DFT results

r2SCAN+rVV10 predicts that MnFe₂ZnN (P4/mmm) (+2% equibiaxial strain in (110)) has a mean atomic volume of 11.6 Å³ per atom.
BEEF-vdW gives Ba₄Zr₃PbO₁₂ (Im3̄m) a ΔH_f of -3.00 eV atom⁻¹.
r2SCAN gives Ca₂ZnNi₂ (Immm) (-0.8% equibiaxial strain in (100)) (remark: without LO-TO splitting) a top zone-centre optical mode of 217 1/cm.
PBEsol gives Cd₄Hg₂S₄TeSe (P1) (+4.5% equibiaxial strain in (001)) (remark: without LO-TO splitting) a top zone-centre optical mode of 263 1/cm.
r2SCAN predicts that rutile ruthenia (under +3.6% shear between [110] and [001]) has a bulk resistivity at room temperature of 33.4 uOhm cm. As measured, unstrained RuO2 (rutile, P42/mnm) has a resistivity of 35 μΩ cm (300 K).
r2SCAN gives CdHg₂Se₃ (P3m1) a density ρ of 7.085 g/cm3, an average nearest-neighbor distance of 2.667 Å, a unit-cell parameter a of 4.364 Å, a cell parameter along the c axis of 10.67 Å and an average of the 4 shortest interatomic distances from the Se site of 2.670 Å.
SCAN+rVV10 gives InGa₃S₄Te₂ (P1) an effective mass of electrons of 0.23 mₑ.
PBEsol predicts that full-Heusler FeCo₂Ge (+1.6% strain applied along the [111] axis) has a net spin moment of 1.36 μB/atom. In experiments on unstrained FeCo2Ge (Fm-3m), the saturation moment per atom is 1.42 μB (polycrystal, saturation magnetisation at 5 K).
HSE06 gives LaRu₂SiAs (I4mm) (under 4 GPa) a mean atomic volume of 17.4 Å³ per atom.
LAK predicts that TiGeO₄ (I4̄m2) (remark: doubtful: it includes the strain energy of another functional's geometry) has a formation energy referenced to the I41/amd phases of TiO₂ and GeO₂ of 13.27 meV atom⁻¹.
MACE-MPA-0+D3(BJ) (machine-learned potential) gives CaAgSeCl (R3̄m) (+1.5% equibiaxial strain in (0001)) a mean atomic volume of 24.3 Å³ per atom.
PBEsol predicts that Ti₄WCu₃ (P4/mmm) has a net spin moment of 0.23 μB/atom.